Computed values

Task: estimate the DFT-PBEsol result for matlockite-type BaFBr (P4/nmm).
Answer: lattice parameter a 4.471 Å, c-axis lattice parameter 7.406 Å, density ρ 5.298 g cm⁻³ and mean distance to the closest neighbouring atom 2.893 Å
Measurements on BaFBr (P4/nmm) find a = 4.503, c = 7.435 Å (PbFCl type) and a density of 4.96 g/cm³ (tetragonal).

Task: estimate the DFT-PBEsol result for tetragonal BaLaFe₂O₅ (P4/mmm) (ferromagnetic (001) sheets with alternating magnetization).
Answer: lattice parameter a 3.921 Å, c-axis lattice parameter 7.487 Å, density ρ 6.750 g cm⁻³ and mean distance to the closest neighbouring atom 2.104 Å

Q: What does DFT (r2SCAN) give for orthorhombic Ca₄TeSF₄ (Cmmm)?
A: The lattice parameter a is 5.432 Å, the lattice constant b is 12.32 Å, the c-axis lattice parameter is 5.434 Å, the density ρ is 3.616 g cm⁻³, the mean distance to the closest neighbouring atom is 2.509 Å and the smallest first-neighbour distance of calcium is 2.325 Å.

Task: estimate the r²SCAN+D3(BJ) result for C2H2N6O4 (P21/c) (at 1.5 GPa).
Answer: lattice parameter a 8.640 Å, lattice constant b 7.577 Å, c-axis lattice parameter 9.647 Å, density ρ 2.057 g cm⁻³, mean distance to the closest neighbouring atom 1.220 Å and smallest first-neighbour distance of carbon 1.084 Å
Experiment gives C2H2N6O4 (P21/c) a = 9.213, b = 7.761, c = 10.18 Å (single crystal, 293 K, single-crystal X-ray diffraction, on the paper's own axes).

Task: estimate the DFT-PBEsol result for tetragonal HgO.
Answer: lattice parameter a 3.429 Å and density ρ 12.74 g cm⁻³
In experiments on HgO (montroydite, Pnma), the density is 11.1 g/cm³.

Task: estimate the DFT (r2SCAN) result for orthorhombic Pb₅Ge₂Sn₃ (Imm2).
Answer: lattice parameter a 4.623 Å, lattice constant b 4.651 Å, c-axis lattice parameter 33.37 Å, density ρ 7.115 g cm⁻³, mean distance to the closest neighbouring atom 2.818 Å and smallest first-neighbour distance of tin 2.729 Å

Task: estimate the DFT-PBEsol result for orthorhombic MoFeGa (Imm2) (FM configuration).
Answer: lattice parameter a 2.821 Å, lattice constant b 2.824 Å, c-axis lattice parameter 9.673 Å, density ρ 9.546 g cm⁻³ and mean distance to the closest neighbouring atom 2.483 Å

Q: What does DFT (r2SCAN) give for Si4GeSn3 (P3m1) (+1.6% biaxial strain in the (0001) plane)?
A: The lattice parameter a is 4.233 Å, the c-axis lattice parameter is 13.59 Å, the density ρ is 4.263 g cm⁻³, the mean distance to the closest neighbouring atom is 2.527 Å, the smallest first-neighbour distance of germanium is 2.545 Å and the distance from germanium to the furthest atom in its first coordination sphere is 2.678 Å.

Q: What does DFT (r2SCAN) give for orthorhombic BaNiPb₂ (Cmcm) (+0.5% [100] uniaxial strain)?
A: The lattice parameter a is 4.980 Å, the lattice constant b is 18.87 Å, the c-axis lattice parameter is 4.835 Å, the density ρ is 8.924 g cm⁻³, the mean distance to the closest neighbouring atom is 2.869 Å and the smallest first-neighbour distance of barium is 3.624 Å.

Q: What does DFT (r2SCAN) give for Ti2GaC MAX phase (P63/mmc) (-3% biaxial strain in the (11-20) plane)?
A: The lattice parameter a is 3.014 Å, the c-axis lattice parameter is 12.96 Å, the density ρ is 5.653 g cm⁻³, the mean distance to the closest neighbouring atom is 2.236 Å, the smallest first-neighbour distance of carbon is 2.067 Å and the distance from carbon to the furthest atom in its first coordination sphere is 2.109 Å.
Experiment gives unstrained Ti2GaC (MAX phase, P63/mmc) a = 3.07, c = 13.52 Å.

Task: estimate the r²SCAN+D3(BJ) result for W3MoS8 (Imm2).
Answer: lattice parameter a 3.169 Å, lattice constant b 24.75 Å, c-axis lattice parameter 5.490 Å, density ρ 6.972 g cm⁻³, mean distance to the closest neighbouring atom 2.402 Å and smallest first-neighbour distance of tungsten 2.397 Å

Q: What does DFT (r2SCAN) give for cotunnite (PbCl₂)?
A: The lattice parameter a is 7.672 Å, the lattice constant b is 4.551 Å, the c-axis lattice parameter is 9.179 Å, the density ρ is 5.763 g cm⁻³, the mean distance to the closest neighbouring atom is 2.853 Å and the smallest first-neighbour distance of lead is 2.829 Å.
Experimentally, it has a = 7.605 Å (compiled crystal data, on the paper's own axes) and a density of 5.85 g/cm³ (cotunnite).

Q: What does DFT-PBEsol give for cubic MnIr₂Ga (Fm3̄m)?
A: The lattice parameter a is 6.011 Å, the density ρ is 15.57 g cm⁻³ and the mean distance to the closest neighbouring atom is 2.603 Å.
Measurements on it find a = 6.052 Å.

Q: What does DFT-PBEsol give for monoclinic Fe₂CoMn₃ (P2/m) (biaxial ε_∥ = -1.5%, (010) plane)?
A: The lattice parameter a is 4.168 Å, the lattice constant b is 2.442 Å, the c-axis lattice parameter is 5.871 Å, the density ρ is 9.320 g cm⁻³, the mean distance to the closest neighbouring atom is 2.384 Å and the smallest first-neighbour distance of cobalt is 2.395 Å.

Q: What does DFT (r2SCAN) give for B19 MoRh?
A: The lattice parameter a is 4.407 Å, the lattice constant b is 2.738 Å, the c-axis lattice parameter is 4.816 Å, the density ρ is 11.36 g cm⁻³, the mean distance to the closest neighbouring atom is 2.700 Å and the smallest first-neighbour distance of molybdenum is 2.700 Å.

Q: What does DFT (r2SCAN) give for VPd2 (Immm) (-2% biaxial strain in the (010) plane)?
A: The lattice parameter a is 2.666 Å, the lattice constant b is 3.874 Å, the c-axis lattice parameter is 8.090 Å, the density ρ is 10.49 g cm⁻³, the mean distance to the closest neighbouring atom is 2.661 Å and the smallest first-neighbour distance of palladium is 2.659 Å.
In the lab, VPd2 (Immm) shows a = 2.75, b = 3.751, c = 8.25 Å (diffraction, on the paper's own axes).